Simulation summary

Compound, Symmetry, System, Functional, Remark, Result, lab value
Ti2BTe, R-3m, on the lattice of Hf2BTe, DFT-HSE06, -, electronic DOS in a window of about ±0.2 eV centered on the Fermi energy 0.555 states/eV per atom; average electron speed at the Fermi level 3.854 10⁵ m/s, -
Cu2CdTiS2Se2, Fmm2, -, PET-OMat-S+D3(BJ) (machine-learned potential), -, minimum optical phonon frequency ω_min at the Γ point (imaginary modes negative) 46.55 cm^-1, -
Ca3AsBr3, Pm-3m, -, DFT-r2SCAN, -, "minimum optical phonon frequency ω_min at the Γ point (imaginary modes negative) 44.90 cm^-1; average high-frequency dielectric constant 4.530; n_avg (long-wavelength limit, mean over directions) 2.128; optical anisotropy Δn (n_e − n_o) 0.000", -
bismuth antimonate (BiSbO4), I4_1/a, on the lattice of BiVO4, DFT-HSE06, without LO-TO splitting, highest phonon wavenumber at q = 0 (without LO–TO splitting) 785 cm^-1, "unstrained BiSbO4 (C2/c): highest zone-centre phonon = 783 cm⁻¹ (powder, Raman)"
MoCu3, Pmmm, -, SG4, -, average electron speed at the Fermi level 3.759 10⁵ m/s, -
InGa3NP2As, Pmm2, +1.5% biaxial strain in the (001) plane, MACE-MPA-0 (machine-learned potential), -, atomic volume 20 Å^3/atom, -
Cu3BS4, I-42m, -, DFT-r2SCAN, -, phonon resistivity ρ_ph perpendicular to c at T = 300 K 34.71 uOhm cm; phonon-limited resistivity along the c axis at 300 K 26.28 uOhm cm; electron-phonon coupling parameter 0.269; electronic mean free path ℓ at 300 K 7.683 nm, -
RhCu2Al2, P3m1, -, MS2, -, electronic DOS in a window of about ±0.2 eV centered on the Fermi energy 0.420 states/eV per atom, -
HfPd6In, P4/mmm, -, DFT-HSE06, without LO-TO splitting, highest phonon wavenumber at q = 0 (without LO–TO splitting) 196 cm^-1, -
Ga2B3As3Sb2, Imm2, -, DFT-HSE06, -, ΔH_f 0.1 eV atom⁻¹, -
ordered Mg0.5Zn0.5BeSe0.5S1.5, Cm, -, r²SCAN+D3(BJ)-ATM, -, atomic volume 18 Å^3/atom, -
YGaCO, R-3m, -, DFT-HSE06, -, calculated E_g^dir 2.585 eV, -
B2NP, I-42d, -1.2% biaxial strain in the (001) plane, DFT-r2SCAN, -, ε_zz (z normal to the (001) plane) 0.570 %, -
ordered CuHgGaTe0.5S2.5, P1, -, DFT-PBEsol, without LO-TO splitting, highest phonon wavenumber at q = 0 (without LO–TO splitting) 348 cm^-1, -
Ta3Al5, Pmmm, -, DFT-PBEsol, -, atomic volume 16 Å^3/atom, -
WMo2STe2Se3, Cm, -, r²SCAN+rVV10, -, average electron effective mass 0.63 m₀, -
B2 CoFe, Pm-3m, "-3% biaxial strain in the (111) plane, other dimensions held", PET-OMat-S (machine-learned potential), without LO-TO splitting, highest phonon wavenumber at q = 0 (without LO–TO splitting) 275 cm^-1, -
Mg2GaPN4, Pmn2_1, -0.8% biaxial strain in the (001) plane, DFT-PBEsol, -, "minimum optical phonon frequency ω_min at the Γ point (imaginary modes negative) 148.7 cm^-1; average high-frequency dielectric constant 4.699; n_avg (long-wavelength limit, mean over directions) 2.168", -
ordered K0.75Rb0.25SrBi, I4mm, -, MACE-MPA-0 (machine-learned potential), -, atomic volume 45 Å^3/atom, -
Ta4Mn, I4/m, -, BEEF-vdW, -, electronic DOS in a window of about ±0.2 eV centered on the Fermi energy 0.854 states/eV per atom, -
cadmium indium sulfide (CdIn2S4), I-4, -, PET-OMAD-S (machine-learned potential), -, B_0 30 GPa, "CdIn2S4 (Fd-3m): bulk modulus = 78 GPa (powder, high-pressure X-ray diffraction)"
TeSeO6, R-3, -1.2% uniaxial strain along [0001], GW (G0W0@HSE06), -, calculated electronic band gap 3.4 eV, -
Cu2SiS2Se, Imm2, -, GW (G0W0@r²SCAN), -, calculated electronic band gap 0.9 eV, -
CsSrCO3F, P-6m2, -, GAM, -, "average high-frequency dielectric constant 2.503; n_avg (long-wavelength limit, mean over directions) 1.582; optical anisotropy Δn (n_e − n_o) -0.107", -
Ag2Li2ZrO4, C2/m, -, RPA@r²SCAN, -, ΔH_f -1.9 eV atom⁻¹, -
LiCuS, F-43m, -, SG4, -, atomic volume 14 Å^3/atom, -
TaAl, Immm, -, DFT-r2SCAN, -, electronic DOS in a window of about ±0.2 eV centered on the Fermi energy 0.585 states/eV per atom; average electron speed at the Fermi level 5.234 10⁵ m/s; polarization-averaged intraband plasma energy 5.205 eV; direction-averaged resistivity scaling figure of merit (ρ_0λ) 10.85 10⁻¹⁶ Ω m², -
spinel nickel germanate, -, -, PBEsol0, -, minimum optical phonon frequency ω_min at the Γ point (imaginary modes negative) 174.0 cm^-1, -
B19 WIr, -, -, MS1, -, electronic DOS in a window of about ±0.2 eV centered on the Fermi energy 0.581 states/eV per atom; average electron speed at the Fermi level 6.012 10⁵ m/s, -
LuScSe2, R3m, -, DFT-HSE06, -, atomic volume 21 Å^3/atom, -
FrRbLuInI6, F-43m, -, PET-MAD-S 1.6 (machine-learned potential), -, ΔH_f -1.6 eV atom⁻¹, -
PdPtH6, R-3, -1.6% biaxial strain in the (10-10) plane, r²SCAN+SOC, -, atomic volume 8 Å^3/atom, -